Calculated properties

- BaBi2O6 (space group P-31m): r²SCAN+rVV10 atomic volume 17.2 A^3/atom
- rhombohedral BaPb4Cl10 (space group R-3m): r²SCAN+rVV10 enthalpy of formation -1.74 eV atom⁻¹
- orthorhombic ScRe2BC (space group Cmcm): DFT-r2SCAN D_calc 11.65 g/cm³, cohesive energy 6.97 eV atom⁻¹, Fermi-level density of states 0.307 per eV per atom
- orthorhombic VRhSb (space group Pnma): DFT-r2SCAN enthalpy of formation -0.38 eV atom⁻¹
- tetragonal Zr2Cu4As5 (space group I4/mmm): DFT-r2SCAN total magnetic moment per atom 0.00 Bohr magnetons per atom
- eulytite (Bi4Si3O12): DD-r²SCANH with spin-orbit coupling calculated bandgap energy 5.82 eV [observed: optical gap 4.35 eV (single crystal, transmission cut-off wavelength)]
- Si: silicon with 1 B and 1 Sn added, and 3 Si removed, in charge state −1, structure ae9743: PBEsol energy relative to the starting structure -0.74 eV
- tetragonal GdCu2Si2 (space group I4/mmm): DFT-r2SCAN D_calc 7.17 g/cm³, E_hull (compound itself excluded from the hull) -106 meV per atom, cohesive energy 4.84 eV atom⁻¹, Fermi-level density of states 0.23 per eV per atom
- rhombohedral Li2BaTh3Ge4 (space group R-3m): DFT-r2SCAN enthalpy of formation -0.73 eV atom⁻¹
- orthorhombic MoNiP (space group Pnma): DFT-r2SCAN D_calc 8.46 g/cm³, cohesive energy 5.10 eV atom⁻¹, Fermi-level density of states 0.706 per eV per atom [observed: MoNiP (ordered Fe2P (C22) type, P-62m): density 8.26 g/cm³ (measured density)]
- trigonal LaZrOs4 (space group P-3m1), (0001)-oriented surface: DFT-PBE WF 2.43 eV
- Sc (space group Fm-3m), (100) surface: DFT-PBE WF 2.89 eV [observed: Sc (hcp, P63/mmc): work function 3.5 eV]
- tetragonal LaYO2Br2 (space group P4mm): DFT-r2SCAN enthalpy of formation -3.24 eV atom⁻¹
- trigonal LiBiCr2O8 (space group P3), without spin polarization: r²SCAN+rVV10 calculated minimum direct band gap 2.66 eV
- gallium in germanium (001) strained by +4% and exposed to bromine at Δμ = −0.04 eV: DFT-r2SCAN excess surface free energy per unit area 0.258 J/m2, clearing threshold in Δμ -0.881 eV, distance to the nearest phase transition 0.80 eV, energy of segregation 0.103 eV
- monoclinic La3Lu3Se7S2 (space group P2_1/m): DFT-r2SCAN enthalpy of formation -2.27 eV atom⁻¹